| Compound | Symmetry | System | Theory | Remark | Result | measured |
|---|---|---|---|---|---|---|
| CaMn4O8 | P-1 | - | r2SCAN+U | - | shear modulus G 50 GPa; E 127 GPa | - |
| Cd2SnSiN4 | Pmn21 | - | r2SCAN | - | ΔEf -0.26 eV atom⁻¹ | - |
| NaLiTe | Pnma | - | r2SCAN | - | mean atomic volume 24.5 Å³ per atom | volume 25.07 Å³/atom (diffraction) |
| CeGeSi | No. 109 | - | r2SCAN | the magnetic order is undecided | magnetic moment per atom 0.00 μ_B/atom | - |
| Y3IrO6 | No. 148 | - | r2SCAN | - | lattice thermal conductivity κa at room temperature from r2SCAN BTE calculations 9.48 W m-1 K-1; b-axis lattice thermal conductivity at room temperature from the Boltzmann transport equation with r2SCAN 9.48 W m-1 K-1; c-axis lattice thermal conductivity at room temperature from the Boltzmann transport equation with r2SCAN 6.50 W m-1 K-1; MFP below which phonons contribute 50% of κ_lat at room temperature (r²SCAN, BTE) 69.0 nm; mean κ_lat at room temperature with no phonon–isotope scattering (r2SCAN phonon BTE) 8.50 W m-1 K-1; r2SCAN four-phonon scattering fraction for heat-carrying modes at room temperature 4.38 % | - |
| Mn4Fe3Al | No. 69 | - | r2SCAN | - | shear modulus G 75 GPa; E 187 GPa | - |
| SrAl2As2O7 | R32 | - | HSE06 | - | theoretical band gap 5.65 eV | - |
| tetragonal AgGaS2 | - | - | r2SCAN's bands fitted to HSE06's (with spin-orbit coupling) | - | Eg used (HSE06+SOC) 2.23 eV | - |
| V2Mn3Al | No. 164 | (10-12) facet | r2SCAN | - | γ_surf 2.09 J/m2 | - |
| ordered Ga0.75Al0.25Se | No. 186 | - | phonons at Γ and the response to a field (r2SCAN+rVV10) | - | static relative permittivity supplied to AMSET 8.6; effective polar optical phonon energy ħω_po 33 meV | - |
| SnTe2 | No. 122 | - | a calculation of effective masses (r2SCAN on HSE06+D3's structure, without spin-orbit coupling) | - | splitting between the top two valence bands at the VBM 0.11 eV | - |
| La2Mo3O12 | C2/c | - | r2SCAN+U | - | four-phonon contribution to the total scattering rate of heat-carrying phonons at room temperature (BTE, r2SCAN+U) 16.0 % | - |
| Mo2As2O9 | No. 60 | - | r2SCANh | - | mean atomic volume 13.7 Å³ per atom | - |
| TbAg3Te3 | No. 148 | - | r2SCAN+rVV10 | - | mass density 7.58 g cm⁻³; formation energy with respect to competing phases 7 meV per atom | - |
| Ca2FeNbO6 | No. 14 | - | r2SCAN | - | bulk modulus 174 GPa | - |
| SbAsTe3 | No. 12 | - | r2SCAN+rVV10 | - | magnetic moment per atom 0.00 μ_B/atom | - |
| In2SnS | I-42d | - | HSE06+D3 | - | mean atomic volume 29.6 Å³ per atom | - |
| AcAlO3 | No. 221 | - | a photodiode's simulation (drift-diffusion, with HSE06's gap and AMSET on r2SCAN's bands) | - | photodiode 3 dB bandwidth 1.80 GHz; bandwidth-efficiency product 0.33 GHz; saturation current density J_sat 830.9 A/cm²; quantum efficiency η at λ = 193 nm 18 % | - |
| BiPdSbO6 | No. 149 | - | strained cells' levels (r2SCAN, without spin-orbit coupling) | - | electron DP constant 3.3 eV | - |
| Zn3PBr3 | No. 6 | - | HSEsol | - | theoretical smallest valence-to-conduction band separation at the same k-point 2.61 eV; theoretical band gap including spin-orbit coupling 2.61 eV; mass density 4.29 g cm⁻³; formation energy with respect to competing phases -10 meV per atom | - |
| SrTa2N4 | Cmcm | - | HSE06 | - | theoretical band gap 1.15 eV | - |
| cubic Zn2Ti3O8 | - | - | r2SCAN+U | - | ΔEf -2.83 eV atom⁻¹ | - |
| InSnSb | P3m1 | (01-12) surface | r2SCAN+rVV10 | - | γ_surf 0.57 J/m2 | - |
| NiTiTeO6 | P42nm | temperature: 300, mass of: Te, mass: 53.0 | Boltzmann equation in r2SCAN+U, with Te's mass set to 53 | - | mean relative phonon linewidth at room temperature (BTE, r2SCAN+U, one element's mass changed) 1.14 %; off-diagonal fraction of the phonon thermal conductivity at room temperature in an r2SCAN+U BTE calculation with the mass of one atomic species changed 2.63 %; proportion of heat-carrying phonon scattering caused by 4-phonon interactions at room temperature (Peierls-Boltzmann equation, r2SCAN with a Hubbard U correction, one element assigned a different mass) 3.3 %; mean free path above which phonons carry half of the heat at room temperature (Boltzmann transport equation, r²SCAN+U, altered mass for one element) 60.8 nm | - |
| Sr4Zn3Ge | Pmm2 | - | phonons alone in r2SCAN, at 300 K | - | electron λ_mfp (300 K, r2SCAN, any SOC correction applied) 4.9 nm; electron-phonon resistivity ρe-ph at room temperature 60.89 μΩ·cm | - |
| Sm3CuSi2 | No. 62 | - | r2SCAN | - | shear modulus G 46 GPa; E 115 GPa | - |
| SrPbO2 | No. 11 | - | r2SCAN+rVV10 | - | magnetic moment per atom 0.00 μ_B/atom | - |
| Ti6ON2 | No. 58 | (111) facet | r2SCAN | - | γ_surf 2.49 J/m2 | - |
| defect chalcopyrite CdGa2S4 | I-4 | - | perturbation theory (r2SCAN) | - | high-frequency dielectric constant ε∞ used in the AMSET calculation 5.4 | - |
| PdPtGe2 | No. 11 | - | r2SCAN | - | bulk modulus 145 GPa | - |
| Y4Te7 | No. 111 | - | r2SCAN+rVV10 | without scattering by electrons; metallic, and in good metals electrons carry most of the heat; the lattice part leaves out scattering by electrons, so may be too high | lattice thermal conductivity κa at room temperature from r2SCAN BTE calculations 3.21 W m-1 K-1; b-axis lattice thermal conductivity at room temperature from the Boltzmann transport equation with r2SCAN 3.21 W m-1 K-1; c-axis lattice thermal conductivity at room temperature from the Boltzmann transport equation with r2SCAN 2.57 W m-1 K-1; mean κ_lat at room temperature with no phonon–isotope scattering (r2SCAN phonon BTE) 3.05 W m-1 K-1; lattice thermal conductivity along the most conductive direction at room temperature (BTE, r2SCAN) 3.21 W m-1 K-1 | - |
| MgHg2S3 | No. 44 | - | phonons at Γ and the response to a field (r2SCAN+rVV10) | - | static relative permittivity supplied to AMSET 14.0; effective polar optical phonon energy ħω_po 24 meV | - |